Simulation summary

Formula & Symmetry & Case & Method & V/N [A^3/atom] & experimental value \\
\hline
Fe2ScO2F5 & P21/c & - & r2SCAN+U & 12.2 & - \\
GeC & P2$_1$/m & - & r2SCAN+rVV10 & 16.3 & - \\
Sr$_3$IrO$_5$ & Pcca & - & DFT (r2SCAN) & 14.8 & - \\
TiAg$_5$Hg & P2/m & - & DFT (r2SCAN) & 17.7 & - \\
CaCr$_2$Te$_4$ & Fd$\bar{3}$m & - & r2SCAN+rVV10 & 30.5 & - \\
Mn2Si3O8 & P-4 & - & r2SCAN+U & 13.7 & - \\
Mg$_2$ZrAu & C2/m & - & DFT (r2SCAN) & 20.7 & - \\
TaGa$_2$Ge$_2$ & P4mm & no spin & DFT (r2SCAN) & 18.8 & - \\
Sr2MgAlN3 & P212121 & - & DFT (r2SCAN) & 14.9 & - \\
Ru$_3$Bi$_5$ & P$\bar{1}$ & - & r2SCAN+rVV10 & 28.0 & - \\
Sr$_3$LaWN$_5$ & P$\bar{1}$ & - & DFT (r2SCAN) & 17.8 & - \\
Zn$_3$InGaN$_4$ & P1 & - & DFT (r2SCAN) & 13.2 & - \\
GeSe & Pm & - & optB86b-vdW & 23.4 & GeSe (Pnma): volume 22.91 Å³/atom (diffraction) \\
SrMnO$_2$ & Pmmn & - & DFT (r2SCAN) & 14.1 & - \\
Sr2CuSbO6 & I4/m & - & r2SCAN+U & 12.2 & - \\
Zn$_2$Ti$_2$O$_5$ & Cmc2$_1$ & - & r2SCAN+U & 11.2 & - \\